Calculated properties

compound  space group  case  functional  remark  result  experiment
Fe3W  Cmcm, #63  -  DFT-r2SCAN  -  density 11.65 g/cc; average nearest-neighbor distance 2.499 angstrom; unit-cell edge length a 5.838 angstrom; unit-cell parameter b 8.286 angstrom; cell length c 4.140 angstrom; mean W–neighbor distance (14 nearest neighbors) 2.711 angstrom  -
cubic CaGeO3 perovskite  Pm-3m, #221  -  HISS  -  calculated VBM–CBM gap 4.12 eV  -
L12 Ni3Sn  Pm-3m, #221  -  DFT-PBEsol  -  cell volume per atom 12.4 Å³ per atom  volume = 13.03 Å³/atom (diffraction)
CdAgLaP2  P3m1, #156  -  PET-OMat-S (machine-learned potential)  -  ΔE_f -0.72 eV per atom  -
Co2TiP2  P-3m1, #164  -  DFT-r2SCAN  doubtful: the average over energy may be far from the value at the Fermi level itself, and can even change the other way  average DOS within approximately ±0.4 eV of the Fermi level 0.683 states/eV per atom  -
MgZnSi  Pmmn  2 + 2 superlattice  LDA (VWN)  -  average DOS within approximately ±0.4 eV of the Fermi level 0.210 states/eV per atom  -
InCdSr4Si2  Pmm2, #25  superlattice with a 1 + 1 repeat  revTPSS  -  cell volume per atom 31.6 Å³ per atom  -
Co3Fe3Pd2Pt2  Pmn21, #31  superlattice with a 2 + 2 repeat  DFT-HSE06  doubtful: it includes the strain energy of another functional's geometry  ΔE_f -0.25 eV per atom  -
C54 TiSi2  Fddd  -  SOGGA  -  calculated VBM–CBM gap 0.00 eV  band gap = 0 eV (face-centred orthorhombic, a metal, no gap)
WCrZn2N4  P3m1, #156  superlattice with a 1 + 1 repeat  DFT-HSE06  -  calculated VBM–CBM gap 0.00 eV  -
CoTi4  I4/m, #87  -  DFT-PBEsol  -  average DOS within approximately ±0.4 eV of the Fermi level 1.306 states/eV per atom  -
GaAlBeTe4  P1, #1  superlattice with a 2 + 2 repeat  DFT-PBEsol  -  electron effective mass m* 0.37 m_e  -
HfTiFe8Zn2  P-4m2  1 + 1 superlattice  SevenNet-l3i5 (machine-learned potential)  -  ΔE_f -0.20 eV per atom  -
GaAlNp  P6/mmm, #191  superlattice with a 2 + 2 repeat  DFT-HSE06  -  average DOS within approximately ±0.4 eV of the Fermi level 0.531 states/eV per atom; spin polarisation near the Fermi level 15.85 %; maximum spin magnetic moment on a single atom 3.837 μB  -
PbPtPdYb  P4/mmm, #123  superlattice with a 1 + 1 repeat  rVV10+SOC  -  cell volume per atom 21.1 Å³ per atom  -
Li2Lu2Pd2SiGe  R3m  2 + 2 superlattice  DFT-PBEsol  -  cell volume per atom 15.8 Å³ per atom  -
B1 HfN  -  -  PET-OMat-S (machine-learned potential)  -  ΔE_f -1.81 eV per atom  formation enthalpy = -88.2 kcal/mol, or -1.91 eV/atom (B1, 298 K)
CuSiAsS  R3m, #160  -  DFT-r2SCAN  -  ΔE_f -0.37 eV per atom  -
AgKBr2  P4/mmm, #123  superlattice with a 1 + 1 repeat  DFT-PBEsol  -  incompressibility 28 GPa  -
Ga2ZnIr2Co2Fe  P4mm, #99  superlattice with a 1 + 1 repeat  SevenNet-l3i5 (machine-learned potential)  -  cell volume per atom 12.9 Å³ per atom  -
YSeS  Pmmm, #47  superlattice with a 1 + 1 repeat  DFT-PBEsol  -  ΔE_f -1.67 eV per atom  -
ZrHfB4  P6/mmm, #191  superlattice with a 2 + 2 repeat  DFT-PBEsol  -  cell volume per atom 9.9 Å³ per atom  -
BGe2As  I-42d, #122  -  DFT-r2SCAN  -  directionally averaged hole effective mass (harmonic mean) 0.181 m_e  -
Sc2IrCo  Fm-3m  -  mBEEF  -  average DOS within approximately ±0.4 eV of the Fermi level 0.391 states/eV per atom; spin polarisation near the Fermi level -2.69 %; maximum spin magnetic moment on a single atom 1.274 μB  -
InCuMg2Ba  I4mm, #107  -  DFT-r2SCAN  -  average DOS within approximately ±0.4 eV of the Fermi level 0.710 states/eV per atom  -
HgIn4SeTe2  P2/m, #10  -  DFT-PBEsol  -  ΔE_f -0.25 eV per atom  -
AgCuPd4La4  Pmma, #51  superlattice with a 2 + 2 repeat  SOGGA  -  average DOS within approximately ±0.4 eV of the Fermi level 0.732 states/eV per atom  -
Ru3As2  P-3m1, #164  -  DFT-PBEsol  -  average DOS within approximately ±0.4 eV of the Fermi level 0.734 states/eV per atom  -
GaLaTe2  Pmn21, #31  -  DFT-PBEsol  -  ΔE_f -1.10 eV per atom  -
Sc3Ru2Co  P4/mmm  -  MACE-MPA-0 (machine-learned potential)  -  incompressibility 136 GPa  -
Mo2CaSrO8  I-4, #82  superlattice with a 1 + 1 repeat  DFT-PBEsol  -  electron effective mass m* 2.56 m_e  -
ScSb  P63/mmc, #194  -  DFT-PBEsol  -  average DOS within approximately ±0.4 eV of the Fermi level 0.263 states/eV per atom  -